We ran AM05 on PbCdSn2Se4 (C2/m, monoclinic) (+3% biaxial strain in the (010) plane, other dimensions held) and found that its calculated min. direct gap is 0.760 eV.

When TiS (P-6m2, hexagonal) is calculated with GGA-PBEsol, the V/N is 14 Å³ per atom. Experimentally, TiS (R-3m) has a volume of 14.86 Å³/atom (diffraction).

We ran PBEsol+SOC on Ce3Ni2O6 (I4/mmm, tetragonal) and found that its DOS near E_F (about ±0.4 eV) is 1.463 states/eV per atom, its largest atomic spin magnetic moment is 0.489 μ_B and its maximum on-site orbital magnetic moment (absolute value) is 0.261 μ_B.

We ran r²SCAN on Cs3Br2I (P-3m1, trigonal) (remark: doubtful) and found that its m_h* (harmonic average over directions) is 2.671 mₑ.

We ran N12 on AgZn3 (I4/mmm) and found that its DOS near E_F (about ±0.2 eV) is 0.307 states/eV per atom.

When Sr2MgBN3 (P4/mmm, tetragonal) is calculated with PBEsol+SOC, the m_h* (harmonic average over directions) is 0.894 mₑ.

When ordered Mg0.25Cd0.25Zn0.5S (I-42m, tetragonal) is calculated with vdW-DF2, the electron band mass is 0.17 mₑ.

We ran GW (G0W0 from PBEsol) on LiTiRhSi (F-43m, cubic) and found that its calculated energy band gap is 1.4 eV.